Nb3 Ru5 Ti2 (space group No. 123) by r²SCAN -> density of states within about 0.2 eV of the Fermi level 0.877 states/eV per atom
In2 O6 Pb1 Zr1 (space group No. 146) by SevenNet-l3i5+D3(BJ) (machine-learned potential) -> energy of formation -2.00 eV/atom
Pd2 Y1 Zn3 (space group No. 191) by r2SCAN+D3(BJ) -> density of states within about 0.2 eV of the Fermi level 0.511 states/eV per atom
Co2 Ta1 (space group No. 227), P = 12 GPa by EAM (force field) -> volume 12.3 Å³/atom; vs expt.: Co2 Ta1 (Fd-3m) at ambient pressure: volume = 12.59 Å³/atom (diffraction)
Y4SeTe5 (space group C2/m), -1.2% biaxial strain in the (010) plane by MACE-MPA-0 (machine-learned potential) -> volume 33.9 Å³/atom
Ti2NbCu12 (space group I4/m), at 5 GPa by PET-OMat-S (machine-learned potential) -> volume 12.4 Å³/atom
Fe1 Mo3 V4 (space group No. 123) by SevenNet-0 (machine-learned potential) (remark: without LO-TO splitting) -> top optical phonon 239 cm-1
Ge1 Li5 (space group No. 155) by optB88-vdW -> energy of formation -0.25 eV/atom
Nb1 Ti5 (space group No. 191) by MACE-MPA-0 (machine-learned potential) -> bulk modulus 143 GPa
I4 Li2 Mg1 (space group No. 65) by PET-MAD-S 1.6+D3(BJ) (machine-learned potential) -> shear modulus (Hill average) 14.60 GPa, Young's modulus (Hill average) 35.30 GPa, Poisson's ratio (Hill average) 0.209, longitudinal speed of sound in a polycrystal 3.007 km/s, transverse speed of sound in a polycrystal 1.823 km/s, elastic Debye temperature 194.2 K
Fe6 Ga1 Tl1 (space group No. 123) by BEEF-vdW -> volume 13.4 Å³/atom
ScPt5Sb (space group P4/mmm), +3.6% uniaxial strain along [100] by OFR2 -> volume 17.3 Å³/atom
C1 N1 Sc2 Y6 (space group No. 123) by r²SCAN -> volume 24.6 Å³/atom
F6 In1 Tl1 (space group No. 148) by mBEEF -> mean electron mass 0.56 m_e
antimony sesquioxide (space group No. 11), P = 4 GPa by LDA (VWN) (remark: doubtful) -> hole mass (harmonic mean over directions) 1.063 m_e
Be1 Cu2 I4 (space group No. 121) by GGA-PBEsol -> bulk modulus 27 GPa
Al5 Ge1 Ir4 (space group No. 65) by GGA-PBEsol -> density of states within about 0.2 eV of the Fermi level 0.523 states/eV per atom
dilithium cyanamide (space group No. 139), (001) plane strained biaxially by -1% by LDA -> mean electron mass 0.68 m_e
Mn1 O4 (space group No. 10), FM state by HSE06+D3(BJ) -> net moment 0.20 μB/atom
C4 Se6 (space group No. 14) by rVV10 -> volume 22.3 Å³/atom
YScSb (space group P4/nmm) by WC -> volume 24.9 Å³/atom
Co7 Fe2 Mn5 (space group No. 123) by GGA-PBEsol -> density 8.538 g/cm³, mean distance to the nearest neighbour 2.427 Å, lattice constant a 2.810 Å, lattice constant c 19.67 Å, mean distance from the Co site to its first shell of neighbours 2.586 Å
Cd3Zn5Se4Te4 (space group R3m) by GGA-PBEsol -> computed band gap 0.00 eV
Cl1 Ho1 O4 Sb2 (space group No. 123) by SevenNet-0 (machine-learned potential) -> shear modulus (Hill average) 30.32 GPa, Young's modulus (Hill average) 79.82 GPa, elastic constant C11 163.2 GPa, elastic constant C12 94.47 GPa, elastic constant C13 33.33 GPa, elastic constant C33 78.30 GPa
Al1 Hf1 Ni1 Pd1 (space group No. 186) by optPBE-vdW -> energy of formation -0.71 eV/atom
Al2 As4 In3 Sb1 (space group No. 160) by r²SCAN -> volume 27.5 Å³/atom
zinc-blende gallium mononitride (space group No. 216), +0.8% [110] uniaxial strain by HSE -> computed smallest direct gap 2.998 eV, hole mass (harmonic mean over directions) 0.406 m_e, energy relative to the unstrained cell 0.661 meV/atom, uniaxial stress, positive in tension 2.380 GPa; vs expt.: unstrained GaN (P63mc): hole mass = 0.6 m_e (density-of-states); unstrained GaN (zincblende, F-43m): band gap = 3.3 eV (0 K, direct)
NbCo2Ge (space group Fm-3m) by HSE -> density of states within about 0.2 eV of the Fermi level 0.213 states/eV per atom, spin polarisation near the Fermi level 88.54 %, largest spin moment on one atom 1.545 μB
Cl2 Hg1 Pb2 S2 (space group No. 12), (001) plane strained biaxially by +3% by SevenNet-l3i5 (machine-learned potential) -> volume 34.1 Å³/atom
Au7 Cu2 In2 (space group No. 12) by r²SCAN -> density 14.23 g/cm³, mean distance to the nearest neighbour 2.685 Å, lattice constant a 8.354 Å, lattice constant b 9.911 Å, lattice constant c 5.384 Å, β of the conventional cell 114.7 °
TiW2Al6 (space group C222), at 3 GPa by r²SCAN -> computed band gap 0.00 eV
Al1 Co1 Nb1 Ni1 (space group No. 216) by GGA-PBEsol -> computed band gap 0.00 eV